ClF (space group P2<sub>1</sub>/c), P = 4.5 GPa; EV93; calculated band gap 2.38 eV
SrNaAs (space group F-43m); PET-OMAD-S (machine-learned potential); volume 30.4 Å³/atom; vs experiment: SrNaAs (P-62m): volume 27.04 Å³/atom (diffraction)
GaInLa<sub>2</sub>O<sub>6</sub> (space group R-3); HSE06; calculated band gap 5.00 eV
In2AlGaS2Te2 (space group #6); PBEsol; energy of formation -0.38 eV/atom